With r2SCAN meta-GGA, we obtain for a dilute Cu solute in Ca<sub>2</sub>Zn<sub>15</sub>Ga<sub>2</sub> intermetallic (R-3m) (remark: it replaces Zn) an enthalpy of dissolution per solute atom at saturation of -0.14 eV and a ΔV of -3.7 Å³ per solute atom. With r2SCAN meta-GGA, we obtain for the (110) surface of FeGe2 (I4/mcm) (ending in 2 Ge over Ge) a workfunction of 4.77 eV. With HSE06 hybrid DFT, we obtain for the point defect Cd<sub>Cs</sub> in CsHoCdTe<sub>3</sub> (cesium holmium cadmium telluride) (Cmcm) (remark: 4f levels left out) a donor level (+/0) above E<sub>v</sub> of 0.84 eV, a donor level (+/0) below E<sub>c</sub> of 1.36 eV, an acceptor level (0/-) above E<sub>v</sub> of 0.90 eV and an acceptor level (0/-) below E<sub>c</sub> of 1.29 eV. With r2SCAN meta-GGA, we obtain for the (001) surface plane of BaMgGe (barium magnesium germanide) (P4/nmm) (terminated by Ba over Ge) a vertical relaxation of surface barium (negative towards the centre of the slab) of 0.01 Å. With RPA+ on HSE06's orbitals, we obtain for Ti migration by the interstitial mechanism in MgO (rock-salt, charge +2, unpaired electrons: 2) (remark: In r2SCAN a form with the displaced host atom further from the guest, or the host further rearranged, lies up to 0.2 eV below the lowest compact form; this method missed its lab check) an activation energy for 3D migration of 0.99 eV. Calculations on the point defect Ge<sub>i</sub> in CaIrO3-type MgGeO<sub>3</sub> (in the growth that favours it most) with r2SCAN with HSE06 band edges (remark: further charges may be stable) yield an E<sub>form</sub> (E<sub>F</sub> at midgap) of 4.59 eV. With DD-RSH-CAM, we obtain for the point defect Na<sub>Ca</sub> in PbCl2-type CaF<sub>2</sub> (remark: further charges may be stable) a donor level (+/0) above E<sub>v</sub> of 1.48 eV, a donor level (+/0) below E<sub>c</sub> of 12.14 eV, an acceptor level (0/-) above E<sub>v</sub> of 3.61 eV and an acceptor level (0/-) below E<sub>c</sub> of 10.01 eV. Calculations on the point defect Mg<sub>Al</sub> in ordered Ga<sub>0.5</sub>Al<sub>0.5</sub>Sb (R3m) with r2SCAN+rVV10 with HSE06 band edges yield an acceptor level (0/-) above E<sub>v</sub> of 0.03 eV and an acceptor level (0/-) below E<sub>c</sub> of 1.02 eV. With DD-RSH-CAM, we obtain for interstitial Nb in SnNb2O6 (C2/c) a transition level (5+/3+) above E<sub>v</sub> of 1.59 eV, a transition level (5+/3+) below E<sub>c</sub> of 1.24 eV, a triple donor level (3+/2+) above E<sub>v</sub> of 2.06 eV, a triple donor level (3+/2+) below E<sub>c</sub> of 0.77 eV, a double donor level (2+/+) above E<sub>v</sub> of 2.11 eV and a double donor level (2+/+) below E<sub>c</sub> of 0.71 eV. With r2SCAN with HSE06 band edges, we obtain for the point defect C<sub>N</sub> in Th3P4-type Zr<sub>3</sub>N<sub>4</sub> (in equilibrium with the phases into which the crystal would decompose) an E<sub>form</sub> (E<sub>F</sub> at midgap) of 4.00 eV. Calculations on the point defect N<sub>O</sub> in DyMoO<sub>4</sub>Cl (C2/m) (site 8j at 0.2 0.31 0.15) with r2SCAN with HSE06 band edges yield a FWHM at room temperature of the luminescence from electron capture by a centre of charge 0 of 0.60 eV. Calculations on the point defect V<sub>I</sub> in TaI<sub>2</sub>Cl<sub>2</sub> (Immm) (site 4j at 0.5 0 0.19) with r2SCAN+rVV10 with HSE06 band edges (remark: further charges may be stable) yield a donor level (+/0) above E<sub>v</sub> of 1.52 eV and a donor level (+/0) below E<sub>c</sub> of 0.48 eV. Calculations on the Si<sub>Ge</sub>-P<sub>Ge</sub> complex in alpha-quartz GeO<sub>2</sub> with r2SCAN meta-GGA (remark: P_Ge–Si_Ge(-1) has rearranged away from the named sites; the host may rearrange around P_Ge–Si_Ge(-1); the host may rearrange around P_Ge(-1)) yield a binding energy for P<sub>Ge</sub>′ + Si<sub>Ge</sub><sup>×</sup> ⇌ (P<sub>Ge</sub>–Si<sub>Ge</sub>)′ (> 0 is attractive) of 0.01 eV. With HSE06 hybrid DFT, we obtain for the (131) surface plane of Sc<sub>2</sub>S<sub>3</sub> (scandium sulfide) (C2/m) (terminated by Sc<sub>2</sub>S<sub>3</sub> over Sc<sub>2</sub>S<sub>3</sub>, from the bulk band edges) an E<sub>vac</sub> − E<sub>VBM</sub> of 6.06 eV. With HSE06 hybrid DFT, we obtain for the Si<sub>Ga</sub>-S<sub>O</sub> complex in β-Ga<sub>2</sub>O<sub>3</sub> a metastable transition level (4+/3+) above E<sub>v</sub> of 0.36 eV, a metastable transition level (4+/3+) below E<sub>c</sub> of 3.82 eV, a metastable triple donor level (3+/2+) above E<sub>v</sub> of 1.72 eV, a metastable triple donor level (3+/2+) below E<sub>c</sub> of 2.47 eV, a metastable double donor level (2+/+) above E<sub>v</sub> of 0.65 eV and a metastable double donor level (2+/+) below E<sub>c</sub> of 3.53 eV. With r2SCAN with HSE06 band edges, we obtain for the point defect N<sub>O</sub> in ordered Mg<sub>0.8</sub>Zn<sub>0.2</sub>O (C2/m) (site 4i at 0.4 0 0.1) a FWHM at room temperature of the luminescence from electron capture by a centre of charge 0 of 0.69 eV. With r2SCAN with HSE06 band edges, we obtain for N on O's site in Y2Si2O7 (P21/m) (site 2e at 0.99 0.25 0.34, in the growth that favours it most) an E<sub>f</sub>(q = +1, E<sub>F</sub> = E<sub>VBM</sub>) of 1.29 eV, an E<sub>f</sub>(q = 0, E<sub>F</sub> = E<sub>VBM</sub>) of 2.54 eV and an E<sub>f</sub>(q = -1, E<sub>F</sub> = E<sub>VBM</sub>) of 4.63 eV. Experimentally, MoO3 (orthorhombic alpha-MoO3, Pnma) has a smallest direct gap of 3.2 eV (nanostructure, diffuse reflectance spectroscopy). With r2SCAN+rVV10, we obtain for MoO<sub>3</sub> (molybdenum oxide) (Cmcm) a calculated minimum direct band gap of 1.22 eV. With r2SCAN meta-GGA, we obtain for the (001) surface plane of ordered ZnTe<sub>0.2</sub>Se<sub>0.8</sub> (I-4m2) (terminated by a half layer of Zn over Se, Zn, Se, Zn, Se, Zn and Se, from the bulk band edges) an electron affinity of 3.81 eV. With r2SCAN meta-GGA, we obtain for the (110) surface of NaNb3O8 (Ibam) (ending in O over O and 2 O, from the bulk band edges) an E<sub>vac</sub> − E<sub>VBM</sub> of 8.43 eV. Calculations on Cl migration by the vacancy mechanism in ZnTe (zinc-blende, on Te's site, paired with a vacancy of Te, charge +1) with RPA+ on r2SCAN's orbitals (remark: this method missed its lab check) yield an activation energy for 3D migration of 2.09 eV. With r2SCAN meta-GGA, we obtain for interstitial ruthenium (Ru<sub>i</sub>) diffusion in zinc blende BAs (charge state 0, unpaired electrons: 2) (remark: this method missed its lab check) an activation energy for 3D migration of 2.10 eV. With HSE06 hybrid DFT, we obtain for the (11-1) surface plane of Ba<sub>2</sub>GeAs<sub>2</sub> (P2<sub>1</sub>/c) (terminated by As over Ba, from the bulk band edges) an electron affinity of 2.28 eV. Calculations on the (001) surface of Sc6InS3 (P21/m) (ending in half a plane of Sc over half a plane of S, half a plane of Sc, half a plane of Sc, half a plane of S, half a plane of Sc and In) with r2SCAN meta-GGA yield a vertical relaxation of surface scandium (negative towards the centre of the slab) of -0.07 Å. With r2SCAN+rVV10 with HSE06 band edges, we obtain for the point defect O<sub>As</sub> in ordered InAs<sub>0.875</sub>P<sub>0.125</sub> (F-43m) (site 4a at 0 0 0, in the growth that favours it most) (remark: further charges may be stable) an E<sub>form</sub> (E<sub>F</sub> at midgap) of 1.41 eV. Calculations on ThPo2 (P-3m1) with r2SCAN+rVV10 yield a monolayer electron affinity of 4.04 eV, a layer thickness between outermost atomic planes of 3.72 Å, a monolayer strain on release from the crystal of 0.3 %, a d<sub>interlayer</sub> (bulk) of 7.04 Å and a shortest interlayer contact of 4.21 Å. Calculations on a neutral Si vacancy in chalcopyrite ZnSiP2 (I-42d) (Si-rich) with r2SCAN meta-GGA (remark: ends as P on Si's site beside a vacancy of P) yield a ΔE<sub>f</sub> of 3.27 eV. With r2SCAN meta-GGA, we obtain for the (010) surface plane of Ba<sub>2</sub>Nb<sub>2</sub>O<sub>7</sub> (barium niobium oxide) (Cmc2<sub>1</sub>) (terminated by O over BaO, from the bulk band edges) an electron affinity of 3.58 eV. With r2SCAN meta-GGA, we obtain for the (021) surface plane of La<sub>2</sub>Ir<sub>3</sub>Ge<sub>5</sub> (lanthanum iridium germanide) (Ibam) (terminated by La<sub>2</sub>Ir<sub>3</sub>Ge<sub>5</sub> over La<sub>2</sub>Ir<sub>3</sub>Ge<sub>5</sub>) a surface energy per unit area of 1.28 J/m². With r2SCAN meta-GGA, we obtain for the (010) surface plane of Ca<sub>2</sub>Ru<sub>2</sub>O<sub>7</sub> (calcium ruthenium oxide) (Ima2) (terminated by a half layer of O over a half layer of Ca<sub>2</sub>Ru<sub>2</sub>, a half layer of O and O) a position of filled surface states above the valence band edge of 0.29 eV and an average surface stress (f<sub>xx</sub> + f<sub>yy</sub>)/2 (positive in tension) of -0.5 N/m. With HSE06 hybrid DFT, we obtain for the point defect Te<sub>Sb</sub> in LaSbS<sub>2</sub>Br<sub>2</sub> (P2<sub>1</sub>/c) (site 4e at 0.23 0.05 0.96) a donor level (+/0) above E<sub>v</sub> of 1.58 eV, a donor level (+/0) below E<sub>c</sub> of 1.41 eV, an acceptor level (0/-) above E<sub>v</sub> of 1.74 eV and an acceptor level (0/-) below E<sub>c</sub> of 1.25 eV. Calculations on the point defect N<sub>i</sub> in 2H-WSe<sub>2</sub> (in the growth that favours it most) with r2SCAN+rVV10 with HSE06 band edges yield an E<sub>form</sub> (E<sub>F</sub> at midgap) of 3.26 eV.